Calculated properties

- ZnAlNO (Pca21): AM05 calculated largest Eg near the Fermi energy 2.269 eV, calculated HOMO-LUMO energy gap ΔEHL 2.269 eV
- delafossite CuGaO2, bismuth-on-gallium substitution (BiGa), Bi doping level: 14.3%: HSE06 hybrid DFT calculated largest Eg near the Fermi energy 2.807 eV, calculated HOMO-LUMO energy gap ΔEHL 2.807 eV; vs measured: undoped CuGaO2 (R-3m): band gap = 2.55 eV (powder, optical absorption)
- YSc4AlN6 (Pmmm): GW (G0W0@HSE06) calculated largest Eg near the Fermi energy 1.281 eV, calculated HOMO-LUMO energy gap ΔEHL 1.281 eV
- Sn2Si4C5Ge (P2): HSE06 hybrid DFT calculated largest Eg near the Fermi energy 0.974 eV, calculated HOMO-LUMO energy gap ΔEHL 0.974 eV
- WMoSSe3 (Pmm2): evGW0@r2SCAN calculated largest Eg near the Fermi energy 1.335 eV, calculated HOMO-LUMO energy gap ΔEHL 1.335 eV
- Mo4S4Se3Te (Cm), neutral tellurium self-interstitial (Te_i), cell size N_atoms = 24: HSE06+D3(BJ) calculated largest Eg near the Fermi energy 0.290 eV, calculated HOMO-LUMO energy gap ΔEHL 0.290 eV
- Cs4LiNi5S8 (Cm), far pair: HISS calculated largest Eg near the Fermi energy 1.579 eV, calculated HOMO-LUMO energy gap ΔEHL 0.575 eV, largest local spin magnetic moment μ_spin 0.285 μB
- BaSrAg2Te2F2 (P4mm), hydrogen-on-fluorine substitution (HF), sublattice concentration 1/8: BEEF-vdW calculated largest Eg near the Fermi energy 1.710 eV, calculated HOMO-LUMO energy gap ΔEHL 1.710 eV